Simulation summary

r2SCAN+rVV10 run on Cs2 Pb1 Sn1 in Cc, monoclinic finished: E_form = -0.41 eV per atom
r2SCAN+rVV10 run on Bi1 Ge1 Te3 in R-3, rhombohedral finished: E_form = -0.19 eV per atom
r2SCAN meta-GGA run on Mn1 O3 Rb3 in P-1, triclinic finished: theoretical direct band gap = 1.65 eV
r2SCAN+rVV10 run on Cu1 Lu2 S4 Tl1 in R3m, rhombohedral finished: E_form = -1.62 eV per atom
r2SCAN+rVV10 run on barium telluride (BaTe) in F-43m, cubic finished: E_form = -1.73 eV per atom; vs experiment: BaTe (Fm-3m): formation enthalpy -64.4 kcal/mol (298 K)
r2SCAN+U run on KFe3O6·2H2O in P1, triclinic (remark: the magnetic order is undecided) finished: net spin moment = 0.44 μB per atom
r2SCAN+U run on Ba2 Cr1 F6 in P-1, triclinic finished: maximum atomic magnetic moment μ_max = 3.10 μ_B, net magnetization = 0.00 T, energy change from FM to the most stable non-FM ordering = -1 meV per magnetic atom
rev-vdW-DF2 run on Br2 Cl1 Cs1 Ge1 in Cm, monoclinic finished: net spin moment = 0.00 μB per atom
r2SCAN meta-GGA run on calcium carbonate (CaCO3) in P4_1, tetragonal finished: crystal density = 2.74 g cm⁻³, E_compound − E_competing phases = 61 meV per atom, cohesive energy per atom = 6.02 eV per atom; vs experiment: CaCO3 (R-3c): cohesive energy 2850 kJ/mol (standard enthalpy of atomisation); CaCO3 (hexagonal): density 2.71 g/cm³ (single crystal)
r2SCAN meta-GGA run on Mo2 N2 O5 Sr3 in I4/mmm, tetragonal finished: V/N = 13.7 Å3/atom
r2SCAN+U run on La2CuCoO6 in R-3 finished: net spin moment = 0.20 μB per atom
r2SCAN+rVV10 run on Nb1 S4 in P2/m, monoclinic finished: theoretical direct band gap = 0.89 eV
r2SCAN meta-GGA run on MnNiBeGa in F-43m finished: maximum atomic magnetic moment μ_max = 3.57 μ_B, net magnetization = 1.01 T, absolute value of the spin polarization at EF = 24 %, energy change from FM to the most stable non-FM ordering = 97 meV per magnetic atom
r2SCAN meta-GGA run on Mg1 Na6 Si8 in Pa-3, cubic finished: crystal density = 1.64 g cm⁻³, E_compound − E_competing phases = 76 meV per atom, cohesive energy per atom = 3.03 eV per atom
HSEsol run on Ac1 K1 S4 Si1 in P2_1/m, monoclinic finished: net spin moment = 0.00 μB per atom
HSE06 hybrid DFT run on Cu1 N1 Na2 in C2/c, monoclinic finished: net spin moment = 0.00 μB per atom
r2SCAN meta-GGA run on Ba1 Ge6 In2 in P2/m, monoclinic finished: crystal density = 5.63 g cm⁻³, E_compound − E_competing phases = 80 meV per atom, cohesive energy per atom = 3.51 eV per atom, DOS at the Fermi level = 0.11 per eV per atom
r2SCAN meta-GGA run on Be1 C4 Sc3 in Immm, orthorhombic finished: crystal density = 3.62 g cm⁻³, cohesive energy per atom = 6.29 eV per atom, DOS at the Fermi level = 0.29 per eV per atom
DD-r2SCANH run on Li3VO4 in I-42m finished: lowest direct band-to-band transition energy minus band gap in DD-r2SCANH = 0.06 eV
r2SCAN meta-GGA run on Ba2 Pb1 Se4 in P2_1/m, monoclinic finished: E_form = -1.45 eV per atom
HSE06 hybrid DFT run on Ag2 Ge1 S3 in Cc, monoclinic finished: theoretical band gap = 2.01 eV; vs experiment: Ag2 Ge1 S3 (Cmc21): band gap 1.98 eV (optical absorption edge)
r2SCAN+rVV10 run on dimanganese phosphide (Mn2P) in P4/nmm, tetragonal finished: maximum atomic magnetic moment μ_max = 3.40 μ_B, net magnetization = 0.00 T, absolute value of the spin polarization at EF = 0.0 %, energy change from FM to the most stable non-FM ordering = -85 meV per magnetic atom; vs experiment: Mn2P (hexagonal, P-62m): ordered moment 0.02 μB (for Mn, 4.2 K, Mn I site)
r2SCAN meta-GGA run on Cl3 Cs2 I3 Th1 in Pmn2_1, orthorhombic finished: net spin moment = 0.00 μB per atom
HSE06 hybrid DFT run on LuAP (LuAlO3) in C2/c, monoclinic finished: net spin moment = 0.00 μB per atom
r2SCAN meta-GGA run on cesium cadmium triiodide (CsCdI3) in Pm-3m, cubic finished: E_form = -1.13 eV per atom
r2SCAN+rVV10 run on Rb2GeAs2 in Ibam finished: V/N = 32.9 Å3/atom
HISS run on KTeO3 in Ima2 finished: theoretical bandgap energy Eg from HISS = 3.23 eV, theoretical Eg^dir − Eg (HISS) = 0.48 eV
r2SCAN meta-GGA run on beta-lanthanum disulfide finished: crystal density = 4.82 g cm⁻³, E_compound − E_competing phases = -10 meV per atom, cohesive energy per atom = 5.43 eV per atom; vs experiment: LaS2 (phase not stated): density 4.83 g/cm³ (293 K), cohesive energy 377.81 kcal/mol
PBEsol, harmonic run on Cs1 K1 Na1 Sb1 in F-43m, cubic, element: Na finished: PBEsol frequency of the lowest zone-center optical mode (imaginary given as negative) = 59 cm^-1, highest zone-centre vibrational frequency in PBEsol neglecting LO–TO splitting = 121 cm^-1, lowest phonon frequency at cell-doubling q-points (PBEsol, negative if imaginary) = 27 cm^-1, PBEsol minimum phonon frequency ω_min (negative if imaginary, otherwise set to 0) = 0 cm^-1, maximum phonon frequency (PBEsol) = 144 cm^-1, PBEsol mean phonon frequency ⟨ω⟩ = 83 cm^-1
DFT (PBE) run on Cr5 K2 S8 in R-3m, rhombohedral finished: crystal density = 3.11 g cm⁻³, E_compound − E_competing phases = 143 meV per atom, cohesive energy per atom = 3.85 eV per atom, DOS at the Fermi level = 0.62 per eV per atom
HSE06 hybrid DFT run on bromine nitrate (NO3Br) in Cmc2_1, orthorhombic finished: theoretical band gap = 3.67 eV
r2SCAN+rVV10 run on Ag1 Mo1 Nb1 O6 in Pnma, orthorhombic finished: crystal density = 5.41 g cm⁻³, cohesive energy per atom = 5.75 eV per atom